First-principles data

[r2SCAN+rVV10] Cs2SeI6 (Fm-3m): calculated Kane energy of the transition across the least direct gap = 2.47 eV, calculated height of the onset of absorption above the band gap = 0.35 eV
[the Wannier-Mott model (on r2SCAN's masses and permittivity)] Cd2Ba2LiAs3 (P6_3/mmc): radius of the exciton by the Wannier-Mott model = 61.5 Å, binding energy of the exciton by the Wannier-Mott model = 0.011 eV
[PBEsol, for the best-conducting or the mean polarisation] tetragonal GeP (I4mm), wavelength: 800, thickness: 10: energy of the lowest plasmon for the best-conducting or the mean polarisation = 18.35 eV, photon energy at which transitions between bands give an ε2 of 1 for the best-conducting or the mean polarisation = 1.12 eV
[r²SCAN] Lu2KF7 (Cmmm): static permittivity = 11.0
[G0W0 with spin-orbit coupling] Pb2ZrTiO6 (R3): calculated band gap = 3.92 eV
[HSE06] Nb2Hg2O6Se (I-42d): calculated least direct gap = 3.28 eV, calculated band gap with spin-orbit coupling = 3.17 eV
[r²SCAN] CsNbB2O6 (Pmn21): energy of formation = -2.71 eV per atom
[r²SCAN] Pt2Si (I4/mmm): logarithmic mean energy of the phonons that couple in r2SCAN = 11.9 meV, product of λ and the phonons' mean square energy = 114 meV²
[PBE linear response] CrSiTe3 (R-3), transition: Curie: Curie-Weiss temperature by linear response = 130 K, magnon bandwidth by linear response = 45 meV, spin-wave stiffness by linear response = 78 meV Å² [experimental value: spin stiffness = 20 meV Å² (give or take 3, a mean over directions, at low temperatures, from magnetisation by Bloch's law, on single crystals)]
[r2SCAN+rVV10] RbCsI3 (Cm): least plasma energy over polarisations = 0.01 eV, share of sunlight that a flat surface absorbs = 66 %, plasmonic quality −ε1/ε2 at 633 nm = 0.00, reflectance at 633 nm = 36 %
[HSE06] NaRbCsPO4 (P2_1/m): calculated band gap = 5.95 eV
[r²SCAN] SnInP (P3m1): energy of formation = -0.17 eV per atom
[r²SCAN] MoHf2B6 (R-3m): share of sunlight that a flat surface absorbs = 41 %, plasmonic quality −ε1/ε2 at 633 nm = 0.00, reflectance at 633 nm = 52 %, contrast of the reflectance between polarisations at 633 nm = 2 points, ratio of the second-greatest to the greatest of the three principal plasma energies = 1
[Boltzmann transport with scattering in proportion to the density of states (r2SCAN's bands fitted to HSE06's, with spin-orbit coupling)] Cu3NaK2As2 (R-3m), temperature: 600, bands: hse06, doping: 20: Seebeck coefficient with 10²⁰ electrons per cm³ at 600 K, with scattering in proportion to the density of states = -151 μV/K, Seebeck coefficient with 10²⁰ holes per cm³ at 600 K, with scattering in proportion to the density of states = 351 μV/K
[r²SCAN] AgKCl2 (R-3m): calculated band gap = 3.12 eV
[r²SCAN] Ag3Mg (Imma): energy of formation = -0.11 eV per atom